PBE run on monoclinic ordered Zr0.5Ti0.5H2 (space group C2/m) finished: d_min(Zr–first shell) = 2.036 Å, d_max from Zr to its first coordination shell = 2.083 Å
LDA run on NaTl-type LiZn (space group Fd-3m) finished: V/N = 13.0 A^3/atom; vs experiment: volume = 15.14 Å³/atom (diffraction)
PBE run on rhombohedral perovskite KNbO3 finished: lowest zone-center optical phonon frequency (negative if imaginary) = 173.7 cm^-1, ε∞ (isotropic average) = 5.122, isotropically averaged refractive index n(λ → ∞) = 2.263, birefringence (ne − no) = -0.124; vs experiment: KNbO3 (Amm2): electronic permittivity = 4.5 (single crystal, at 1060 nm, square of refractive index at 1.06 um), refractive index = 2.3, size of the birefringence = 0.1478 (single crystal)
PBE run on La2FeNiGa4 (space group Amm2), +3.6% biaxial strain in the (001) plane, other dimensions held finished: density of states within about 0.2 eV of the Fermi energy = 0.753 states/eV per atom, spin polarization around the Fermi energy = -3.14 %, largest on-site spin moment = 2.176 μ_B, elastic strain energy = 24.60 meV atom⁻¹, mean in-plane stress σ∥ (positive = tensile) = 5.202 GPa
PBE run on PdNiGe2 (space group P21/m), +3% biaxial strain in the (010) plane finished: a = 5.779 Å, b = 3.388 Å, lattice parameter c = 6.286 Å, mass density = 8.374 g/cm^3, average nearest-neighbor distance = 2.436 Å, d_min(Pd–first shell) = 2.544 Å
PBEsol run on orthorhombic Pb3Si5 (space group Pmm2), -0.5% uniaxial strain along [100] finished: V/N = 26.5 A^3/atom
PBE run on rhombohedral CsKH6SnO6 (space group R3), +2% biaxial strain in the (0001) plane finished: elastic strain energy = 0.163 meV atom⁻¹, mean in-plane stress σ∥ (positive = tensile) = 0.270 GPa
rev-vdW-DF2 run on tetragonal ZnPbO2 (space group P4mm), +2% uniaxial strain along [100], other dimensions held finished: calculated VBM–CBM gap = 1.61 eV
PBEsol run on antifluorite Mg2Ge (space group Fm-3m) finished: G_VRH = 43.92 GPa, E_VRH = 103.0 GPa, C11 = 112.3 GPa, C12 = 22.62 GPa, C44 = 43.31 GPa, polycrystalline Poisson's ratio ν (Hill average) = 0.173; vs experiment: shear modulus = 46.8 GPa (Voigt average from measured stiffnesses), C11 = 118 GPa (single crystal, 298 K, adiabatic), C12 = 23 GPa, C44 = 46.5 GPa (sound velocities)
PBEsol run on tetragonal Fe2CoPd2 (space group I4mm), on the lattice of Fe2CoNi2 finished: average nearest-neighbor distance = 2.384 Å, average Pd-site bond length (10 nearest neighbors) = 2.476 Å
BLYP run on cubic Ag2O, at 2 GPa (remark: doubtful: the gap is so narrow that the bands may be crossed or inverted) finished: calculated lowest direct band-gap energy E_dir = 0.136 eV; vs experiment: Ag2O (Pn-3m) at ambient pressure: band gap = 1.2 eV (approximate value)
PBEsol run on monoclinic Hf2TaCN2 (space group Pm) finished: mass density = 14.22 g/cm^3, average nearest-neighbor distance = 2.224 Å, a = 5.499 Å, b = 3.166 Å, lattice parameter c = 7.754 Å, angle between the a and c axes of the conventional cell = 90.24 °
PBEsol run on monoclinic Ta5TiC6 (space group C2/m), +1.5% biaxial strain in the (001) plane finished: V/N = 11.0 A^3/atom
PBE run on alpha-NaAlO2 (space group R-3m), +1% uniaxial strain along [1-100] finished: effective mass of electrons = 0.38 mₑ
PET-OMat-S (machine-learned potential) run on Ag2ZnC4N4S4 (space group C2/c), +1.5% uniaxial strain along [100], other dimensions held finished: elastic strain energy = 0.439 meV atom⁻¹, uniaxial normal stress (compression negative) = 0.405 GPa
RPBE run on hexagonal NaSnSb (space group P6_3mc) finished: V/N = 34.5 A^3/atom
PBEsol run on tetragonal Au2InSn2Sb (space group P-4m2) (remark: doubtful) finished: density of states within about 0.2 eV of the Fermi energy = 0.462 states/eV per atom
PET-MAD-S 1.6 (machine-learned potential) run on Pb2CGe (space group Cm), -2% biaxial strain in the (100) plane finished: V/N = 23.9 A^3/atom
GFN1-xTB (tight binding) run on tetragonal CoNi3Si8 (space group P4/mmm) finished: V/N = 14.6 A^3/atom
PBEsol run on CuAu-ordered In0.5Ga0.5Sb, -1.6% uniaxial strain along [100] finished: V/N = 31.3 A^3/atom
WC run on rhombohedral Zr2RuNb2N5 (space group R3m) (remark: doubtful) finished: density of states within about 0.2 eV of the Fermi energy = 0.279 states/eV per atom
PBEsol run on cubic MnRhNiSi (space group F-43m) finished: density of states within about 0.2 eV of the Fermi energy = 0.757 states/eV per atom, average band velocity magnitude at EF = 3.592 10⁵ m/s, spin polarization around the Fermi energy = -32.62 %, largest on-site spin moment = 3.328 μ_B
vdW-DF-cx run on cubic LaPbAlNbO6 (space group F-43m) finished: density of states within about 0.2 eV of the Fermi energy = 0.514 states/eV per atom
PBE+D3(BJ) run on trigonal HfSn3Se8 (space group P-3m1), -3.6% biaxial strain in the (0001) plane, other dimensions held finished: elastic strain energy = 28.81 meV atom⁻¹, mean in-plane stress σ∥ (positive = tensile) = -5.429 GPa